DFT results

NbIr2 (Cmcm) was studied in DFT (PBEsol), where its calculated band gap equals 0.00 eV.

Within r2SCAN meta-GGA, B$_{3}$N$_{2}$P (I$\bar{4}$m2) (+0.75% biaxial strain in the (110) plane) is found to have a calculated band gap of 1.50 eV.

Sn3SeS5 (R3) was studied in HSE06+D3(BJ), where its calculated band gap equals 1.97 eV.

half-Heusler sodium zinc antimonide was studied in HSE06 hybrid DFT, where its calculated band gap equals 0.69 eV.

IrAl$_{4}$ (R$\bar{3}$m) was studied in HSE06 hybrid DFT, where its calculated band gap equals 0.00 eV.

Within HSE06 hybrid DFT, WSeTe (Cm) is found to have a calculated band gap of 1.12 eV.

Within r2SCAN meta-GGA, Cu$_{2}$SiO$_{4}$ (I$\bar{4}$2d) is found to have a calculated band gap of 0.00 eV.

MgTiSe$_{3}$ (R$\bar{3}$) was studied in HSE06 hybrid DFT, where its calculated band gap equals 1.10 eV.

Within HSE06 hybrid DFT, GaTaO$_{4}$ (gallium tantalate) (Cmmm) (+3% uniaxial strain along [100]) is found to have a calculated band gap of 3.42 eV. Experimentally, unstrained GaTaO4 (P2/c) has a band gap of 4.61 eV (powder, diffuse reflectance).

In$_{3}$Al$_{2}$GaSb$_{6}$ (P31m) (-0.75% biaxial strain in the (0001) plane) was studied in vdW-DF-cx (remark: doubtful: the gap is so narrow that the bands may be crossed or inverted), where its calculated band gap equals 0.07 eV.

LaAlPAs (Cm) was studied in HISS+SOC, where its calculated band gap equals 0.83 eV.

AuCuGa$_{2}$O$_{4}$ (P$\bar{6}$m2) (at 4 GPa) was studied in LDA+U, where its calculated band gap equals 0.34 eV.

Within HSE03, Ga2Al3As5 (Cm) is found to have a calculated band gap of 1.93 eV.

Within GLLB-SC, antiperovskite Mg$_{3}$NSb (at 4 GPa) is found to have a calculated band gap of 2.11 eV. Experimentally, Mg3NSb (Pm-3m) has a smallest direct gap of 1.3 eV (film, 295 K, optical absorption onset).

Within r²SCAN+D4, Cs$_{3}$AgAuCl$_{2}$Br$_{3}$ (I4mm) is found to have a calculated band gap of 1.88 eV.

Within HSE06 hybrid DFT, RuPt (P$\bar{6}$m2) is found to have a calculated band gap of 0.00 eV.

Within DFT (PBEsol), Mo$_{2}$Si$_{3}$C$_{5}$ (R3m) (+2% biaxial strain in the (0001) plane, other dimensions held) is found to have a calculated band gap of 0.00 eV.

Within optPBE-vdW, TiSn3S5Se3 (P3m1) is found to have a calculated band gap of 0.30 eV.

Within DFT-LDA, ZrRuZnIn (F-43m) is found to have a calculated band gap of 0.00 eV.

TiNi$_{5}$ (Cmmm) (-2% uniaxial strain along [001]) was studied in DFT-LDA, where its calculated band gap equals 0.00 eV.

TiAl3-type VPt$_{3}$ was studied in HSEsol, where its calculated band gap equals 0.00 eV.

NaLiCdO$_{2}$ (P3m1) (-1.5% biaxial strain in the (11-20) plane) was studied in r²SCANh, where its calculated band gap equals 2.28 eV.

Within DFT-LDA, SrSnHgO$_{2}$Cl$_{2}$ (Cm) is found to have a calculated band gap of 2.24 eV.

Hf$_{2}$TaIr (P4/mmm) was studied in HSE06 hybrid DFT, where its calculated band gap equals 0.00 eV.

Within PBE0, Sc2Ti2O7 (C2/m) is found to have a calculated band gap of 6.19 eV.

GaNbO$_{4}$ (gallium niobate) (C2/m) was studied in AK13, where its calculated band gap equals 3.95 eV.

Within HSE06 hybrid DFT, Pb2GeSeTe2 (Imm2) (on the lattice of Pb2SnSeTe2) is found to have a calculated band gap of 1.09 eV.

WMoRu$_{4}$Cu$_{2}$ (Amm2) was studied in HSE06 hybrid DFT, where its calculated band gap equals 0.00 eV.

Within HSE06 hybrid DFT, GaAl5Sb6 (C222) is found to have a calculated band gap of 1.54 eV.

In$_{3}$Al$_{3}$NP$_{5}$ (P3m1) (+1.5% uniaxial strain along [1-100], other dimensions held) was studied in HSE06 hybrid DFT, where its calculated band gap equals 0.27 eV.

Within HSE06 hybrid DFT, MnCo2Ge (Fm-3m) (+0.8% uniaxial strain along [111]) is found to have a calculated band gap of 0.00 eV. In the lab, unstrained MnCo2Ge (L21 Heusler, Fm-3m) shows a band gap of 0 eV (metallic, no gap).

Within mBEEF, InYAuAg (F$\bar{4}$3m) is found to have a calculated band gap of 0.00 eV.